1. Ta2NbAu6 (R-3m): LAK density of states within about 0.4 eV of the Fermi energy 0.320 states/eV per atom
2. Br6CdCs2Mg (Fm-3m): PBEsol (remark: doubtful) m_h* (harmonic average over directions) 1.014 mₑ
3. In4GaSb5 (R3m): r²SCAN wavenumber of the lowest-lying optical phonon at the Brillouin zone centre (negative if imaginary) 26.76 cm⁻¹
4. PdAuIn2 (P-3m1), -3% biaxial strain in the (0001) plane: LDA+SOC density of states within about 0.2 eV of the Fermi energy 0.495 states/eV per atom, average Fermi velocity 7.867 10⁵ m/s
5. Ca3W2As6 (I4/mmm): rev-vdW-DF2 density of states within about 0.4 eV of the Fermi energy 0.550 states/eV per atom
6. AlAs6BGa4 (P3m1), lattice fixed to that of Ga4AlBP6: r2SCAN0 theoretical E_g 1.75 eV
7. Ba5OSe4 (Immm): HSE06 theoretical E_g 2.67 eV
8. Cu2K2S4Th (C2/m), at 4.5 gigapascals: HSE06 theoretical E_g 1.88 eV; vs lab value: Cu2K2S4Th (C2/m) at ambient pressure: band gap = 2.17 eV (optical measurement)
9. BaS3Ti (C2/m): PBEsol atomic volume 22.0 Å^3/atom; vs lab value: BaS3Ti (P63/mmc): volume = 22.92 Å³/atom (diffraction)
10. MgLa2Al7 (P-4m2): PBEsol atomic volume 21.3 Å^3/atom
11. AuCaZn3 (I4mm): r²SCAN (remark: without LO-TO splitting) maximum zone-center phonon frequency (no LO-TO splitting) 196 cm⁻¹
12. AuGaPd2Sn (P3m1): optB88-vdW atomic volume 19.1 Å^3/atom
13. Al4AsPSb2 (P-4m2): r2SCAN-L atomic volume 25.2 Å^3/atom
14. Nb2Te6Zr (P-31m), lattice fixed to that of ZrTi2Te6: r2SCAN+rVV10 density of states within about 0.2 eV of the Fermi energy 0.670 states/eV per atom
15. MoMn3Ge2C2 (P3m1): r²SCAN (remark: without LO-TO splitting) maximum zone-center phonon frequency (no LO-TO splitting) 559 cm⁻¹
16. Cu2Sb-type AlGeMn, at 5 gigapascals: PET-OMat-S (machine-learned potential) atomic volume 14.3 Å^3/atom; vs lab value: AlGeMn (P4/nmm) at ambient pressure: volume = 15.15 Å³/atom (diffraction)